Simulation summary

compound & symmetry & system & theory & remark & result & lab value \\
\hline
Au3Cu & I4/mmm & biaxially strained by +1.2% in the (100) plane & r2SCAN & - & lowest Γ-point phonon frequency excluding acoustic modes (imaginary reported as negative) 70.45 cm^-1 & - \\
Sc3CoIn2 & P4/mmm & - & PBEsol+SOC & - & average DOS within approximately ±0.2 eV of the Fermi level 0.525 states/eV per atom; largest local spin magnetic moment μ_spin 0.813 μB; largest orbital moment magnitude on any atom 0.040 μB & - \\
AuAgIn3Sn & Pmm2 & at 4.5 GPa & HSE06 & - & lowest Γ-point phonon frequency excluding acoustic modes (imaginary reported as negative) 51.92 cm^-1 & - \\
TaSiC2 & P63mc & - & r2SCAN+rVV10 & - & average DOS within approximately ±0.2 eV of the Fermi level 0.315 states/eV per atom & - \\
BeZnS2 & Pmn21 & - & PET-OMat-S+D3(BJ) (machine-learned potential) & - & ΔHf -0.99 eV per atom & - \\
B2 ScRu & Pm-3m & - & PBEsol & - & average DOS within approximately ±0.4 eV of the Fermi level 0.916 states/eV per atom; polycrystalline shear modulus in the Voigt-Reuss-Hill approximation 58.22 GPa; Young's modulus E in the Hill approximation 155.4 GPa; c11 261.5 GPa; c12 104.0 GPa; c44 47.48 GPa & Young's modulus 155 GPa (B2) \\
AlB2-type TiB2 & P6/mmm & +2.4% biaxial strain in the (10-10) plane, other dimensions held & LDA & - & average DOS within approximately ±0.2 eV of the Fermi level 0.145 states/eV per atom & - \\
ZrSn2C3 & Imm2 & - & PBEsol & doubtful & average ε∞ 11.59; κl,avg (300 K) 51.83 W/m-K; isotopically pure lattice thermal conductivity κ_pure at room temperature, averaged over x, y and z 66.10 W/m-K; direction-averaged n(0) 3.404 & - \\
BaEu4La & P4/mmm & - & SevenNet-l3i5 (machine-learned potential) & - & polycrystalline shear modulus in the Voigt-Reuss-Hill approximation 5.14 GPa; Young's modulus E in the Hill approximation 13.60 GPa; c11 20.61 GPa; c12 5.14 GPa; c13 11.75 GPa; c33 18.66 GPa & - \\
CaSnTe2 & R-3m & - & PET-OMat-S (machine-learned potential) & - & atomic volume 33.3 Å³ per atom & - \\
ordered Ti2CS0.5Se0.5 & P-6m2 & - & r2SCAN & - & ΔHf -1.36 eV per atom & - \\
CaTi2Ga4 & I4/mmm & - & r2SCAN & - & atomic volume 17.7 Å³ per atom & - \\
lead sesquioxide & P21/c & uniaxial strain ∥ [100]: +3% & r2SCAN+rVV10 & - & atomic volume 15.5 Å³ per atom & unstrained Pb2O3 (P21/c): volume 15.28 Å³/atom (diffraction) \\
Ta4Nb2Mo5W & I4/mmm & - & LDA & doubtful: it includes the strain energy of another functional's geometry & ΔHf -0.15 eV per atom & - \\
LaPt2ZnAg & F222 & - & HSE12 & - & average DOS within approximately ±0.4 eV of the Fermi level 0.321 states/eV per atom; maximum zone-centre phonon frequency ω_max of the modelled cell 177.4 cm^-1 & - \\
TiO2 & P21/c & on the lattice of HfO2 & r2SCAN & doubtful: a control may not isolate what it is meant to, or may not be quite as described & calculated direct band gap 3.073 eV & unstrained TiO2 (anatase, I41/amd): smallest direct gap 3.5 eV \\